Simulation summary

AgBi3Hf5 (P6_3/mcm, hexagonal) by r²SCAN => bulk modulus B0 117 GPa
Ga2Mn(101) slab (P4/mmm, tetragonal) by r²SCAN => electron work function 4.35 eV
SnNbS2 (P63/mmc) by r²SCAN => volume per atom 21.1 Å³ per atom [experiment: volume = 20.78 Å³/atom (diffraction)]
Al4As4CdS (I-4, tetragonal) by r²SCAN => volume per atom 23.2 Å³ per atom
AgAlZn (P3m1, trigonal) by r²SCAN => enthalpy of formation 0.00 eV per atom
LiCaAs (Pnma) by diffusion Monte Carlo on cohesion (with LDA's fixed nodes, against r²SCAN) => DMC correction to the cohesive energy -0.07 eV per atom
AlB4Mn (P6/mmm, hexagonal) by r²SCAN => theoretical density 4.14 g/cc, decomposition energy (negative if stable) 25 meV atom⁻¹, atomisation energy per atom 5.45 eV per atom, DOS at EF 0.19 per eV per atom
Al4CuMn3 (Pmmm, orthorhombic) by r²SCAN => shear modulus 74 GPa, modulus of elasticity in tension 179 GPa
Mg3MnO4 (Cmmm, orthorhombic) by r²SCAN+U => shear modulus 112 GPa, modulus of elasticity in tension 274 GPa
β-Ca2O4Si by r²SCAN => shear modulus 56 GPa, modulus of elasticity in tension 145 GPa [experiment: Ca2O4Si (phase not stated): Young's modulus = 140 GPa]
Mn (I-43m) by r²SCAN => enthalpy of formation 0.12 eV per atom [experiment: Mn (β, P4332): formation enthalpy = 2 kJ/mol (298 K)]
CuMg4Pt (I422, tetragonal), compare: mixture by GGA-PBEsol => volume calculated with the PBEsol functional 18.04 Å³ per atom, PBEsol formation enthalpy ΔHf at 0 K -0.395 eV per atom